We ran r²SCAN shifted to the HSE06 gap on Na5Ho4Si4O16F [I-4] (remark: 4f levels left out) and found that its optical absorption edge at 1 μm⁻¹ (direct transitions only) is 7.04 eV, its calculated absorption onset relative to the band gap is 0.34 eV, its optical absorption edge at 10 μm⁻¹ (direct transitions only) is 7.83 eV, its direct-transition absorption coefficient α(589 nm) is 0.00 per μm and its ideal solar conversion efficiency of a 0.5 micron thick PV cell without phonon-assisted absorption is 0.0 %.

We ran DFT (r2SCAN) on Pt3Si [I4/mcm] and found that its Bader partial charge averaged over Pt sites is -0.52 e and its Bader partial charge averaged over Si sites is 1.57 e.

When ZrPdSi [Pnma] is calculated with DFT (r2SCAN), the elastic modulus c44 is 107 GPa, the elastic modulus c55 is 99.5 GPa and the elastic modulus c66 is 121 GPa.

We ran hybrid DFT (HSE06) on Rb2Ge2O3 [I2_13] and found that its calculated smallest direct gap is 2.57 eV and its bandgap calculated with spin–orbit coupling (SOC) is 2.52 eV.

When NaV2O5 [Pmn2_1] is calculated with hybrid DFT (HSE06), the maximum magnitude of the atomic-sphere moment μ(V) is 0.64 μB.

We ran DFT (r2SCAN) on Hf2CuAl [P4/mmm] and found that its unscreened free-electron (Drude) plasma energy is 4.17 eV, its lowest principal unscreened plasma frequency is 3.43 eV, its position of the lowest plasmon resonance is 16.44 eV, its negative of the ratio of the real to the imaginary part of the permittivity at 633 nm is 0.23, its percentage of solar radiation absorbed by an opaque slab is 40 % and its daylight transmittance of a 10 nm film is 26 %.

We ran r²SCAN+rVV10 on CuInSe2 [P3m1] and found that its enthalpy of formation is -0.47 eV per atom. Measurements on CuInSe2 (I-42d) find a formation enthalpy of -200 kJ/mol.

We ran DFT (r2SCAN) on Zr3Zn3Ga [Imm2] and found that its 4p-projected electron count per Ga site in the occupied bands is 2.9 and its occupied Ga 4p band center relative to the Fermi level is -2.74 eV.

We ran DFT (r2SCAN) on PdTeSe2 [P2/c] and found that its 4p-projected electron count per Se site in the occupied bands is 4.3 and its occupied Se 4p band center relative to the Fermi level is -3.67 eV.

When RhPd6Pt [P4/mmm] is calculated with DFT (r2SCAN), the d(log moment)/d(log volume) is 2.26 and the bulk modulus (K) is 196 GPa.

When Y4Ni2InSi4 [C2/m] is calculated with DFT (r2SCAN), the small-sphere absorption in water over the 400–700 nm range is 14 μm²/μm³ and the small-sphere absorption in water over the 700–1350 nm range is 5.0 μm²/μm³.

When La6S5 [C2/m] is calculated with r²SCAN+rVV10, the ε2^inter(0.5 eV) is 80, the ε2^inter(0.75 eV) is 48, the ε2^inter(1 eV) is 22, the ε2^inter(1.25 eV) is 12, the ε2^inter(1.5 eV) is 7.3 and the ε2^inter(2 eV) is 4.8.

We ran DFT (r2SCAN) on SrAuZnGa2 [I-4m2] and found that its bandgap calculated with spin–orbit coupling (SOC) is 0.00 eV.

We ran DFT (r2SCAN) on Sc6IrSn2 [P-62m] and found that its μ_0M_s is 0.13 T and its spin polarization P at the Fermi energy is 49 %.

We ran r²SCAN shifted to the HSE06 gap on CsTlW2O8 [P-3m1] and found that its no(589 nm) is 1.77 and its refractive index n in the crystallographic c direction at λ = 589 nm is 1.80.

When Ti3PdAl2 [Cmmm] is calculated with DFT (r2SCAN), the elastic modulus c11 is 161 GPa, the elastic modulus c12 is 120 GPa, the elastic modulus c13 is 104 GPa, the elastic modulus c22 is 169 GPa, the elastic modulus c23 is 92.7 GPa and the elastic modulus c33 is 198 GPa.

When C13H9N3O2 [P2_1] is calculated with r²SCAN with spin–orbit coupling, the hole-band spin splitting is 0.00 meV and the conduction-band spin splitting Δc is 0.00 meV.

When Hf4InAlC2 [P-3m1] is calculated with DFT (r2SCAN), the 3p-projected electron count per Al site in the occupied bands is 2.2, the occupied Al 3p band center relative to the Fermi level is -2.20 eV, the 2p-projected electron count per C site in the occupied bands is 3.3 and the occupied C 2p band center relative to the Fermi level is -3.56 eV.

When Ta2OTe4Br10 [P-1] is calculated with r²SCAN+rVV10 shifted to the HSE06 gap, the calculated absorption onset relative to the band gap is 0.15 eV, the optical absorption edge at 10 μm⁻¹ (direct transitions only) is 1.53 eV, the direct-transition absorption coefficient α(589 nm) is 9.2 per μm and the ideal solar conversion efficiency of a 0.5 micron thick PV cell without phonon-assisted absorption is 28.3 %.

When CsRbKSb [P-3m1] is calculated with r²SCAN+rVV10 shifted to the HSE06 gap, the calculated absorption onset relative to the band gap is 0.31 eV, the optical absorption edge at 10 μm⁻¹ (direct transitions only) is 1.79 eV, the direct-transition absorption coefficient α(589 nm) is 35 per μm and the ideal solar conversion efficiency of a 0.5 micron thick PV cell without phonon-assisted absorption is 21.6 %.

When NbCo5 [F-43m] is calculated with DFT (r2SCAN), the Vzz(Nb) is 0.00 ×10²¹ V/m².

We ran DFT (r2SCAN) on the 151Eu Mössbauer parameters of EuRh3C [Pm-3m] and found that its chemical isomer shift of europium with respect to EuF3 is 0.3 mm/s.

When AcCoPH [P4/nmm] is calculated with DFT (r2SCAN), the net magnetization is 0.19 Bohr magnetons per atom.

When Sc2NbCu [P4/mmm] is calculated with DFT (r2SCAN), the Vzz(Sc) is -1.45 ×10²¹ V/m², the η of the EFG at Sc is 0.00, the size of the Sc NMR quadrupolar coupling CQ is 7.69 MHz, the maximum scandium nuclear quadrupole resonance (NQR) frequency is 1.65 MHz, the Vzz(Nb) is 1.35 ×10²¹ V/m² and the η of the EFG at Nb is 0.00.

When MnNi2Cu [P4/mmm] is calculated with DFT (r2SCAN), the cell volume per atom is 11.4 Å^3/atom.

When YBi2InO6 [P21/c] is calculated with DFT (r2SCAN), the elastic modulus c44 is 61.6 GPa, the elastic modulus c55 is 71.9 GPa, the elastic modulus c66 is 51.6 GPa, the elastic modulus c15 is -2.1 GPa, the elastic modulus c25 is -5.7 GPa and the elastic modulus c35 is 8.3 GPa.

When GdRu3B2 [P6/mmm] is calculated with DFT (r2SCAN), the cell volume per atom is 13.2 Å^3/atom. Measurements on it find a volume of 13.17 Å³/atom (diffraction).

When C13H16N2O5 [P-1] is calculated with r²SCAN+rVV10, the 2p-projected electron count per N site in the occupied bands is 2.8 and the barycentre of the filled part of the N 2p band referenced to the valence band edge Ev is -6.75 eV.

When Li4IrTcO6 [C2] is calculated with DFT (r2SCAN), the effective mass of electrons is 7.20 m_0.

We ran r²SCAN+rVV10 on PuH2Br6 [C2/c] and found that its energy above the convex hull is 36 meV/atom, its cohesive energy of the solid is 2.88 eV per atom, its density is 4.66 g/cm3 and its SOC-corrected formation energy is -0.969 eV per atom.

We ran DFT (r2SCAN) on Na3PaU2N6 [C2/m] and found that its enthalpy of formation is -1.33 eV per atom.

When K2CaMgF6 [P4/mmm] is calculated with DFT (r2SCAN), the hole eff. mass (ab plane) is 46 m_0 and the hole effective mass along the c axis is 3.7 m_0.